Calculated properties

Compound; Symmetry; Case; Method; Remark; Result; experimental value
Al4PAs2Sb; P-42m; Si substituting for P, 1 in 8; r2SCAN+D4; doubtful; substitution energy 2.5 eV; -
InAlN₂; P3m1, trigonal; (112̄0) surface, 10.0 Å film; DFT (PBE); -; "mean distance to the nearest neighbour 1.933 Å; distance between the film's outermost nuclei 8.751 Å; shortest distance between two atoms 1.819 Å"; -
Th2S3-type Ti₂O₃; Pnma, orthorhombic; (001) surface, 8.2 Å film; AM05; -; theoretical band gap 0.0 eV; bulk Ti2O3 (corundum, R-3c): band gap 0.1 eV (earlier experiment)
ScGe₂SbTe₅; P3m1, trigonal; B replacing Ge (BGe) (site 2 of 2), 1 in 8; DFT-LDA; doubtful: the moment doesn't fit the electron count, so bands are partly filled on this k-mesh; "net spin moment of the cell 0.778 μB; largest spin moment on one atom 0.349 μB"; -
HfTiN2; Pmmn; (001) surface, 12.5 Å film; DFT (PBE); -; density of states within about 0.2 eV of the Fermi level 0.540 states/eV per atom; -
GeO₂; P4₃2₁2, tetragonal; -; HSE06@PBE; -; theoretical band gap 4.9 eV; GeO2 (rutile, P42/mnm): band gap 4.68 eV (10 K, optical absorption)
Ga₂AlSbAs₂; P3m1, trigonal; -; DFT (PBEsol); -; theoretical band gap 0.0 eV; -
SiSn; P1; neutral Sn interstitial, 24-atom cell, Si-rich; revPBE; doubtful: it includes the strain energy of another functional's geometry; formation energy 1.7 eV; -